Relaxed structures from a DFT study of interstitial Ti in GaAs (F-43m)

They can include metastable forms and reference structures, such as a clean host or a free molecule. Learned potentials proposed many of the starting structures, and made any amorphous part.

A periodic cell (As27Ga27Ti, charge -1, atomic moments summing to 0.7 μB), relaxed in r2SCAN with forces of up to 0.12 eV/Å left:
55
Lattice="-8.502 0 8.502 0 8.502 8.502 -8.502 8.502 0" pbc="T T T"
Ga -8.517 8.561 0.236
Ga -2.862 0.097 2.83
Ga -8.523 5.648 2.9
As -4.273 4.279 4.225
As -7.084 7.093 4.272
As -9.926 9.961 4.286
Ga -11.223 5.626 5.608
Ga -2.877 2.873 5.672
Ga -5.666 5.664 5.686
Ga -14.133 8.536 5.707
Ga -8.498 8.515 5.687
Ga -8.354 13.994 5.962
As -7.074 4.219 7.096
As -9.922 7.086 7.088
As -4.226 7.079 7.095
As -12.723 9.915 7.097
As -7.074 9.951 7.077
As -9.977 12.711 7.162
Ga -8.496 5.658 8.493
Ga -11.371 8.463 8.54
Ga -5.671 8.505 8.479
Ga -14.162 11.305 8.514
Ga -11.321 14.179 8.528
Ga -8.514 11.325 8.553
As -9.964 4.291 9.903
As -12.864 7.043 9.857
As -7.063 7.072 9.906
As -9.865 9.813 9.941
As -4.295 9.971 9.894
As -12.643 12.659 9.875
As -7.144 12.835 9.912
As -15.572 9.987 10.038
As -9.967 15.583 10.03
Ga -5.569 5.591 11.153
Ga -8.547 2.91 11.349
Ga -11.374 5.744 11.322
Ga -14.136 8.484 11.349
Ga -11.272 11.243 11.344
Ga -5.716 11.406 11.288
Ga -8.481 8.403 11.419
As -15.393 12.687 12.601
As -7.021 9.915 12.702
As -12.695 15.534 12.667
As -9.832 6.905 12.818
As -12.652 9.802 12.767
As -9.858 12.657 12.774
Ga -14.082 11.223 14.095
Ga -11.21 8.406 14.183
Ga -8.449 11.228 14.205
Ti -14.323 14.256 14.334
As -7.662 7.739 15.208
As -12.698 12.728 15.493
As -9.924 9.909 15.659
Ga -14.531 14.374 16.842
Ga -11.347 11.347 16.984

A periodic cell (As27Ga27Ti, charge +4), relaxed in DD-RSH-CAM:
55
Lattice="-8.502 0 8.502 0 8.502 8.502 -8.502 8.502 0" pbc="T T T"
Ga -0.116 0.118 0.116
Ga -2.758 2.757 0.102
Ga -5.676 5.693 0.184
Ga -2.743 0.116 2.745
Ga -0.102 2.754 2.757
Ga -5.671 2.866 2.869
Ga -8.484 5.677 2.88
Ga -2.871 5.661 2.873
Ga -5.684 8.477 2.882
As -4.269 4.261 4.273
As -7.082 7.076 4.281
As -9.92 9.921 4.326
Ga -5.684 0.198 5.68
Ga -8.494 2.866 5.689
Ga -2.867 2.865 5.676
Ga -11.181 5.691 5.686
Ga -5.678 5.661 5.683
Ga -0.184 5.692 5.674
Ga -8.481 8.476 5.679
Ga -2.878 8.479 5.686
Ga -5.681 11.185 5.681
As -7.089 4.261 7.091
As -9.907 7.126 7.139
As -4.275 7.078 7.085
As -7.119 9.907 7.124
As -12.731 9.951 7.135
As -9.949 12.739 7.121
Ga -5.689 2.865 8.495
Ga -8.49 5.66 8.49
Ga -2.875 5.679 8.487
Ga -11.332 8.528 8.533
Ga -5.673 8.48 8.484
Ga -8.513 11.348 8.516
As -9.931 4.308 9.934
As -7.139 7.132 9.905
As -15.54 9.921 9.944
As -4.319 9.924 9.925
As -9.935 9.96 9.929
As -12.746 12.739 9.914
As -9.928 15.529 9.935
As -12.726 7.127 9.96
As -7.116 12.74 9.952
Ga -5.689 5.693 11.175
Ga -8.536 8.534 11.327
Ga -11.35 11.348 11.35
As -9.957 7.131 12.724
As -12.741 9.908 12.744
As -7.135 9.953 12.728
As -9.914 12.739 12.747
As -15.598 12.748 12.769
As -12.763 15.587 12.768
Ti -14.182 14.182 14.185
As -9.941 9.924 15.542
As -12.762 12.747 15.603
As -15.6 15.587 15.602

A periodic cell (As27Ga27Ti, charge +3, net moment 1 μB), relaxed in DD-RSH-CAM:
55
Lattice="-8.502 0 8.502 0 8.502 8.502 -8.502 8.502 0" pbc="T T T"
Ga -0.109 0.112 0.107
Ga -2.777 2.786 0.085
Ga -5.687 5.692 0.157
Ga -2.755 0.112 2.751
Ga -0.091 2.781 2.766
Ga -5.671 2.857 2.866
Ga -8.495 5.678 2.869
Ga -2.864 5.664 2.868
Ga -5.687 8.486 2.87
As -4.268 4.261 4.272
As -7.089 7.08 4.274
As -9.922 9.928 4.306
Ga -5.682 0.15 5.68
Ga -8.498 2.856 5.69
Ga -2.862 2.857 5.674
Ga -11.208 5.69 5.676
Ga -5.68 5.667 5.683
Ga -0.151 5.69 5.684
Ga -8.493 8.486 5.676
Ga -2.865 8.486 5.689
Ga -5.681 11.209 5.681
As -7.092 4.26 7.094
As -9.912 7.118 7.128
As -4.269 7.081 7.091
As -12.742 9.945 7.123
As -7.114 9.906 7.119
As -9.949 12.741 7.116
Ga -5.688 2.857 8.499
Ga -8.496 5.664 8.497
Ga -2.865 5.679 8.497
Ga -11.339 8.524 8.527
Ga -5.672 8.486 8.496
Ga -8.514 11.346 8.515
As -9.933 4.3 9.931
As -7.128 7.122 9.913
As -15.558 9.927 9.942
As -9.934 9.948 9.929
As -4.303 9.93 9.924
As -12.748 12.741 9.914
As -9.93 15.551 9.934
As -12.736 7.118 9.955
As -7.113 12.74 9.954
Ga -5.678 5.692 11.207
Ga -8.53 8.529 11.334
Ga -11.349 11.344 11.35
As -9.948 7.12 12.738
As -7.123 9.945 12.741
As -15.617 12.711 12.749
As -12.717 15.608 12.735
As -12.746 9.906 12.75
As -9.912 12.739 12.75
Ti -14.189 14.207 14.176
As -9.941 9.93 15.561
As -12.743 12.724 15.623
As -15.633 15.608 15.647

A periodic cell (As27Ga27Ti, charge +2, net moment 2 μB), relaxed in DD-RSH-CAM:
55
Lattice="-8.502 0 8.502 0 8.502 8.502 -8.502 8.502 0" pbc="T T T"
Ga -2.806 2.803 0.017
Ga -5.683 5.67 0.018
Ga -8.49 8.49 0.014
Ga -8.485 5.67 2.822
Ga -11.304 8.494 2.826
Ga -5.67 8.5 2.835
Ga -8.494 11.304 2.831
Ga -5.651 2.829 2.853
Ga -2.829 5.652 2.853
As -4.239 4.241 4.265
As -7.062 7.064 4.258
As -9.917 9.915 4.264
Ga -8.502 8.473 5.622
Ga -8.488 2.803 5.698
Ga -5.651 5.652 5.675
Ga -14.181 8.494 5.702
Ga -2.81 8.501 5.693
Ga -11.331 11.33 5.675
Ga -8.495 14.173 5.706
Ga -11.222 5.769 5.784
Ga -5.815 11.219 5.835
As -7.062 4.233 7.087
As -4.231 7.064 7.087
As -12.743 9.915 7.088
As -9.912 12.734 7.094
As -9.843 7.119 7.166
As -7.146 9.803 7.173
Ga -8.491 5.585 8.515
Ga -11.386 8.474 8.505
Ga -5.594 8.475 8.524
Ga -14.176 11.304 8.511
Ga -8.492 11.352 8.515
Ga -11.299 14.172 8.51
As -9.919 4.233 9.945
As -12.75 7.063 9.944
As -7.142 7.124 9.863
As -9.836 9.804 9.86
As -15.581 9.904 9.927
As -4.238 9.916 9.943
As -12.727 12.728 9.931
As -7.07 12.733 9.937
As -9.901 15.58 9.927
Ga -5.762 5.769 11.243
Ga -11.171 11.22 11.195
Ga -8.482 8.475 11.409
As -9.919 7.064 12.774
As -12.742 9.949 12.767
As -7.064 9.915 12.767
As -15.576 12.729 12.78
Ti -12.743 12.712 12.766
As -9.907 12.729 12.753
As -12.742 15.58 12.766
As -9.902 9.904 15.607
As -12.756 12.727 15.6
As -15.581 15.58 15.607

A periodic cell (As27Ga27Ti, charge +1, net moment 3 μB), relaxed in DD-RSH-CAM:
55
Lattice="-8.502 0 8.502 0 8.502 8.502 -8.502 8.502 0" pbc="T T T"
Ga -2.818 2.808 0.009
Ga -8.492 8.489 0.012
Ga -5.656 2.822 2.849
Ga -2.825 5.651 2.849
Ga -11.313 8.484 2.838
Ga -5.668 8.486 2.837
Ga -8.484 11.308 2.843
As -4.24 4.237 4.264
As -7.07 7.06 4.257
As -9.914 9.91 4.261
Ga -8.492 8.483 5.637
Ga -5.656 5.651 5.679
Ga -14.17 8.484 5.692
Ga -2.814 8.487 5.69
Ga -11.327 11.325 5.678
Ga -8.486 14.16 5.696
Ga -11.231 5.757 5.778
Ga -5.756 11.223 5.78
As -7.066 4.224 7.089
As -4.231 7.059 7.093
As -12.745 9.91 7.09
As -9.911 12.739 7.093
As -9.848 7.12 7.159
As -7.123 9.842 7.151
Ga -8.491 5.596 8.515
Ga -11.37 8.483 8.515
Ga -5.609 8.483 8.516
Ga -14.164 11.308 8.519
Ga -8.491 11.353 8.515
Ga -11.309 14.16 8.517
Ga -5.673 14.161 8.513
As -9.915 4.224 9.942
As -12.749 7.06 9.938
As -7.133 7.122 9.873
As -9.856 9.842 9.882
As -15.578 9.9 9.93
As -4.234 9.91 9.942
As -12.736 12.74 9.923
As -7.071 12.74 9.937
As -9.904 15.577 9.928
Ga -11.229 11.223 11.248
Ga -5.752 5.756 11.252
Ga -8.496 14.161 11.334
Ga -8.49 8.483 11.396
As -9.912 7.059 12.775
As -12.743 9.895 12.765
As -7.066 9.911 12.772
As -15.58 12.741 12.772
As -9.905 12.742 12.76
Ti -12.744 12.755 12.764
As -12.742 15.586 12.767
Ga -8.499 11.31 14.187
As -9.907 9.901 15.602
As -12.749 12.742 15.608
As -15.58 15.577 15.605

A periodic cell (As27Ga27Ti, net moment 2 μB), relaxed in DD-RSH-CAM:
55
Lattice="-8.502 0 8.502 0 8.502 8.502 -8.502 8.502 0" pbc="T T T"
Ga -5.67 2.839 2.835
Ga -2.834 5.667 2.842
Ga -11.328 8.5 2.827
Ga -8.499 11.33 2.855
As -7.081 7.074 4.241
As -4.247 4.245 4.258
As -9.925 9.913 4.251
Ga -8.501 8.49 5.636
Ga -5.663 5.668 5.671
Ga -11.333 11.325 5.676
Ga -8.509 14.158 5.716
Ga -11.259 5.782 5.75
Ga -5.82 11.266 5.752
As -7.076 4.234 7.077
As -9.856 7.114 7.149
As -4.221 7.07 7.08
As -7.116 9.839 7.145
As -12.759 9.912 7.082
As -9.915 12.734 7.093
Ga -8.494 0.019 8.512
Ga -8.486 5.61 8.522
Ga -11.371 8.488 8.504
Ga -5.607 8.474 8.514
Ga -14.152 11.333 8.51
Ga -8.495 11.338 8.505
Ga -11.293 14.156 8.499
Ga -5.688 14.171 8.489
As -9.931 4.233 9.931
As -12.765 7.073 9.926
As -7.117 7.121 9.888
As -9.854 9.834 9.883
As -15.58 9.938 9.93
As -4.242 9.933 9.924
As -12.706 12.768 9.869
As -7.088 12.756 9.92
As -9.912 15.602 9.912
Ga -11.246 11.251 11.189
Ga -5.745 5.728 11.267
Ga -14.168 8.517 11.34
Ga -8.518 14.169 11.322
Ga -8.491 8.47 11.398
Ti -12.782 12.784 12.728
As -9.946 12.757 12.739
As -9.927 7.07 12.785
As -7.085 9.932 12.763
As -12.749 9.955 12.75
As -15.651 12.778 12.792
As -12.742 15.627 12.762
Ga -11.34 8.517 14.167
Ga -5.678 8.499 14.176
Ga -8.524 11.339 14.164
As -9.921 9.921 15.588
As -12.769 12.761 15.568
As -15.597 15.603 15.595
Ga -11.344 11.339 16.986

A periodic cell (As27Ga27Ti, charge -2, net moment 2 μB), relaxed in DD-RSH-CAM:
55
Lattice="-8.502 0 8.502 0 8.502 8.502 -8.502 8.502 0" pbc="T T T"
Ga -8.475 8.508 0.172
Ga -2.814 0.095 2.817
Ga -8.518 5.632 2.922
As -4.275 4.268 4.22
As -7.075 7.098 4.28
As -9.91 9.977 4.287
Ga -11.178 5.584 5.628
Ga -14.036 8.501 5.627
Ga -2.894 2.852 5.676
Ga -5.666 5.652 5.69
Ga -8.475 8.541 5.695
Ga -8.388 13.957 6.075
As -7.072 4.207 7.1
As -9.895 7.099 7.084
As -4.243 7.092 7.095
As -12.718 9.891 7.099
As -7.074 10.012 7.077
As -10.055 12.671 7.217
Ga -6.134 14.35 8.283
Ga -8.48 5.664 8.499
Ga -11.378 8.427 8.548
Ga -5.672 8.546 8.469
Ga -14.165 11.283 8.513
Ga -8.545 11.305 8.587
Ga -11.359 14.189 8.554
As -12.908 7.007 9.831
As -9.964 4.302 9.898
As -7.046 7.099 9.894
As -4.264 9.983 9.887
As -12.662 12.652 9.889
As -7.156 12.816 9.928
As -9.875 9.761 9.976
As -15.579 9.964 10.027
As -9.937 15.567 10.018
Ga -5.566 5.62 11.169
Ga -8.534 2.914 11.33
Ga -11.382 5.763 11.321
Ga -14.118 8.486 11.35
Ga -11.274 11.237 11.347
Ga -5.712 11.386 11.276
Ga -8.473 8.36 11.461
As -15.462 12.763 12.591
As -12.59 15.51 12.648
As -6.985 9.887 12.696
As -12.677 9.843 12.795
As -9.816 12.604 12.784
As -9.836 6.863 12.865
Ga -14.093 11.339 14.12
Ga -11.212 8.415 14.182
Ga -8.414 11.163 14.224
Ti -14.407 14.34 14.279
As -7.693 7.835 15.042
As -12.705 12.829 15.536
As -9.925 9.9 15.677
Ga -11.355 11.382 16.949

A periodic cell (As27Ga27Ti, charge -4, net moment 2 μB), relaxed in DD-RSH-CAM:
55
Lattice="-8.502 0 8.502 0 8.502 8.502 -8.502 8.502 0" pbc="T T T"
Ga -8.591 11.509 3.312
As -10.154 9.705 4.058
As -4.259 4.234 4.266
As -7.111 7.077 4.253
Ga -8.338 13.295 5.099
Ga -8.653 8.5 5.582
Ga -11.403 11.141 5.631
Ga -8.54 2.9 5.708
Ga -5.659 5.684 5.696
Ga -2.746 8.389 5.665
Ga -11.332 5.681 5.811
Ga -14.482 8.536 6.154
As -9.977 12.687 6.905
As -7.217 9.96 6.974
As -4.241 7.098 7.132
As -7.063 4.273 7.155
As -9.861 7.076 7.213
As -12.855 9.966 7.255
Ga -5.751 8.606 8.417
Ga -11.229 14.069 8.416
Ga -11.31 2.892 8.534
Ga -16.825 8.638 8.524
Ga -8.642 11.34 8.45
Ga -5.815 14.209 8.477
Ga -11.372 8.496 8.555
Ga -8.418 5.685 8.65
Ga -14.163 11.423 8.711
As -9.807 15.606 9.73
As -12.828 7.061 9.925
As -4.298 9.985 9.864
As -7.155 12.686 9.919
As -9.88 4.236 9.995
As -6.981 7.176 9.995
As -9.926 9.899 9.989
As -12.663 12.853 9.975
As -15.669 10.084 10.093
Ga -3.088 8.157 11.022
Ga -4.906 6.377 11.221
Ga -11.325 5.7 11.349
Ga -14.202 8.554 11.336
Ga -8.538 14.199 11.287
Ga -8.514 8.458 11.428
Ga -11.382 11.333 11.378
Ga -5.704 11.321 11.375
As -14.672 12.58 11.94
As -12.69 9.841 12.822
As -9.964 12.82 12.77
As -9.788 6.912 12.858
As -7.104 9.913 12.872
As -12.607 16.086 13.379
Ti -14.345 14.268 13.795
Ga -14.285 11.328 14.024
As -16.016 15.35 15.548
As -9.928 9.927 15.61
As -12.846 12.711 15.596

A periodic cell (As27Ga27Ti, charge -3, net moment 1 μB), relaxed in DD-RSH-CAM:
55
Lattice="-8.502 0 8.502 0 8.502 8.502 -8.502 8.502 0" pbc="T T T"
Ga -8.599 11.517 3.283
As -10.175 9.709 4.045
As -7.117 7.087 4.248
As -4.265 4.245 4.263
Ga -8.344 13.279 5.106
Ga -8.672 8.5 5.566
Ga -11.421 11.151 5.625
Ga -5.735 11.295 5.564
Ga -8.526 2.882 5.718
Ga -5.664 5.694 5.685
Ga -2.732 8.386 5.668
Ga -11.334 5.661 5.823
Ga -14.444 8.543 6.134
As -9.975 12.674 6.904
As -7.232 9.954 6.963
As -7.06 4.277 7.146
As -4.248 7.109 7.117
As -9.886 7.095 7.21
As -12.835 9.965 7.265
Ga -5.756 8.612 8.399
Ga -11.222 14.094 8.37
Ga -8.634 11.34 8.452
Ga -5.832 14.239 8.504
Ga -11.291 2.891 8.553
Ga -8.427 5.684 8.627
Ga -11.364 8.508 8.588
Ga -16.865 8.637 8.563
Ga -14.178 11.434 8.704
As -9.829 15.593 9.744
As -4.322 10.008 9.842
As -12.823 7.066 9.939
As -7.166 12.705 9.918
As -12.607 12.848 9.943
As -9.88 4.258 9.993
As -6.98 7.169 9.975
As -9.901 9.9 10.005
As -15.667 10.086 10.1
Ga -3.099 8.206 10.992
Ga -4.917 6.345 11.119
Ga -14.201 8.555 11.342
Ga -8.547 14.2 11.303
Ga -11.323 5.711 11.361
Ga -8.491 8.456 11.445
Ga -11.362 11.333 11.402
Ga -5.708 11.342 11.367
As -14.647 12.595 11.995
As -12.678 9.833 12.821
As -9.954 12.813 12.796
As -9.771 6.911 12.865
As -7.081 9.918 12.869
As -12.687 15.949 13.265
Ti -14.36 14.198 13.907
As -9.927 9.927 15.617
As -12.846 12.7 15.63
As -16.009 15.409 15.551

A periodic cell (As27Ga27Ti, charge -1, net moment 1 μB), relaxed in DD-RSH-CAM with forces of up to 0.15 eV/Å left:
55
Lattice="-8.502 0 8.502 0 8.502 8.502 -8.502 8.502 0" pbc="T T T"
Ga -2.839 5.671 2.839
Ga -11.319 8.498 2.838
Ga -8.485 11.349 2.87
As -7.07 7.066 4.212
As -9.918 9.925 4.245
As -4.253 4.238 4.252
Ga -8.513 8.459 5.614
Ga -5.662 5.671 5.668
Ga -11.282 5.752 5.721
Ga -14.172 8.497 5.683
Ga -11.331 11.328 5.679
Ga -8.494 14.151 5.718
Ga -5.823 11.275 5.807
As -7.073 4.229 7.074
As -9.881 7.104 7.122
As -4.208 7.068 7.077
As -7.137 9.795 7.141
As -12.765 9.923 7.09
As -9.908 12.736 7.1
Ga -8.509 0.051 8.498
Ga -8.5 5.614 8.507
Ga -11.391 8.457 8.491
Ga -5.607 8.459 8.522
Ga -8.501 11.305 8.504
Ga -14.136 11.352 8.525
Ga -11.287 14.152 8.514
Ga -5.721 14.155 8.497
As -9.934 4.228 9.932
As -12.797 7.067 9.934
As -7.114 7.098 9.89
As -9.861 9.791 9.868
As -4.228 9.92 9.925
As -15.578 9.953 9.931
As -7.097 12.737 9.911
As -12.692 12.767 9.901
As -9.901 15.616 9.905
Ga -11.191 11.267 11.191
Ga -5.713 5.74 11.296
Ga -5.675 11.321 11.33
Ga -8.511 14.154 11.29
Ga -14.157 8.544 11.353
Ga -8.483 8.455 11.397
As -9.897 12.763 12.679
As -12.76 15.674 12.747
As -9.931 7.066 12.796
As -7.082 9.919 12.774
As -12.749 10 12.755
As -15.616 12.773 12.805
Ti -12.744 12.804 12.766
Ga -8.523 11.354 14.134
Ga -11.349 8.539 14.157
As -9.935 9.961 15.574
As -12.835 12.766 15.609
As -15.606 15.616 15.605
Ga -11.376 11.357 16.983

A periodic cell (As27Ga27Ti, net moment 4 μB), relaxed in DD-RSH-CAM with forces of up to 0.12 eV/Å left:
55
Lattice="-8.502 0 8.502 0 8.502 8.502 -8.502 8.502 0" pbc="T T T"
Ga -5.67 2.837 2.833
Ga -2.833 5.669 2.84
As -7.079 7.075 4.234
As -9.927 9.931 4.239
As -4.255 4.253 4.25
Ga -8.502 8.5 5.622
Ga -2.836 2.84 5.669
Ga -5.665 5.671 5.671
Ga -8.489 14.164 5.683
Ga -11.224 5.758 5.782
Ga -5.754 11.207 5.795
As -7.077 4.234 7.074
As -4.234 7.077 7.081
As -12.768 9.93 7.079
As -9.926 12.764 7.08
As -9.852 7.149 7.153
As -7.159 9.847 7.155
Ga -8.501 5.611 8.507
Ga -11.384 8.499 8.505
Ga -5.62 8.493 8.505
Ga -0.006 8.506 8.498
Ga -14.169 11.334 8.522
Ga -8.503 11.368 8.503
Ga -11.323 14.166 8.515
Ga -5.683 14.17 8.499
As -9.852 9.848 9.849
As -9.93 4.234 9.931
As -12.771 7.074 9.928
As -7.147 7.141 9.86
As -15.593 9.918 9.915
As -4.242 9.929 9.925
As -12.739 12.75 9.933
As -7.084 12.764 9.923
As -9.918 15.598 9.914
Ga -5.762 5.763 11.243
Ga -11.217 11.21 11.248
Ga -14.177 8.509 11.331
Ga -16.984 11.334 11.342
Ga -8.508 14.171 11.323
Ga -11.329 16.995 11.333
Ga -8.502 8.492 11.386
As -12.762 9.924 12.746
As -9.927 12.766 12.737
As -9.924 7.076 12.772
As -7.081 9.93 12.763
As -15.572 12.748 12.772
Ti -12.748 12.756 12.763
As -12.748 15.585 12.76
Ga -11.336 8.509 14.171
Ga -8.521 11.335 14.166
Ga -14.176 16.995 14.178
As -9.926 9.924 15.582
As -12.769 12.766 15.584
As -15.593 15.597 15.591
Ga -11.34 11.335 16.99
